Computed values

| Crystal | Space group | Case | Method | Remark | Result | expt. |
|---|---|---|---|---|---|---|
| wurtzite beryllium selenide | - | - | PBEsol | without LO-TO splitting | top zone-centre optical mode 563 cm^-1 | BeSe (F-43m): highest zone-centre phonon = 501 cm⁻¹ (film, Raman scattering) |
| V3Se4 | No. 12 | ferromagnetic (010) sheets with alternating magnetization | PBEsol | - | calculated electronic band gap 0.00 eV | - |
| Ni3Ag3Bi2 | No. 6 | - | PET-OMat-S (machine-learned potential) | - | ΔHf 0.19 eV/atom | - |
| K3SbTe4 | No. 161 | -1.6% strain applied along the [11-20] axis | PW91 | - | hole effective mass mh* harmonically averaged over directions 0.927 m_0 | - |
| InSbSeTe2 | - | isolated sheet | PBEsol | doubtful | ionisation energy 4.64 eV | - |
| Hg2Zn3SeTe4 | No. 44 | under biaxial strain of -3% in the (001) plane | Stillinger-Weber (force field) | - | volume 28.5 A^3/atom | - |
| CaSrHfSnO6 | No. 47 | - | r²SCAN | - | calculated minimum direct band gap 4.467 eV | - |
| GST124 (GeSb2Te4) | No. 160 | - | rev-vdW-DF2 | - | cell length a 4.282 angstrom; c 41.26 angstrom; crystal density 6.285 g/cm3; average distance from each atom to its closest neighbor 2.992 angstrom; shortest bond length from Sb to its first coordination sphere 3.012 angstrom; maximum first-shell Sb–neighbour separation r_max 3.208 angstrom | GeSb2Te4 (stable, layered, R-3m): density = 6.467 g/cm³ (calculated from lattice parameters) |
| Ni9Al2Ge | No. 164 | - | r²SCAN | doubtful | volume 11.0 A^3/atom | - |
| TaMo2N3 | No. 187 | - | PET-OMat-S (machine-learned potential) | - | bulk modulus 351 GPa | - |
| ordered In0.4Ga0.6N | No. 160 | under biaxial strain of -1% in the (0001) plane | PBEsol | - | E_strain 2.863 meV per atom; mean in-plane normal stress in the tension-positive convention -3.410 GPa | - |
| cubic perovskite strontium cobaltite | No. 221 | (001) plane strained biaxially by -3%, remaining dimensions unchanged | rSCAN | - | total magnetic moment per atom 0.53 μB/atom | unstrained SrCoO3 (cubic perovskite, Pm-3m): saturation moment per atom = 0.5 μB |
| TaNb2C3 | No. 71 | -1.5% strain applied along the [001] axis | r²SCAN | - | N(E) within ~0.2 eV of EF 0.321 states/eV per atom; E_strain 4.074 meV per atom; axial stress under uniaxial loading (tensile positive) -7.896 GPa | - |
| ordered GeS0.5Se1.5 | No. 5 | -0.8% strain applied along the [001] axis | PBE | - | maximum first-shell Ge–neighbour separation r_max 2.400 angstrom; mean lateral strain ε_lat 0.126 % | - |
| ordered Ge0.5Si0.5O2 | No. 65 | in the unit cell of SnSiO4 | HSE06 | - | calculated electronic band gap 2.55 eV | - |
| molybdenum diselenide (MoSe2) | - | isolated sheet, isotropic in-plane strain of +1.5% | r²SCAN | - | E_strain 6.130 meV per atom; mean in-plane 2D stress (positive = tensile) 1.998 N/m | - |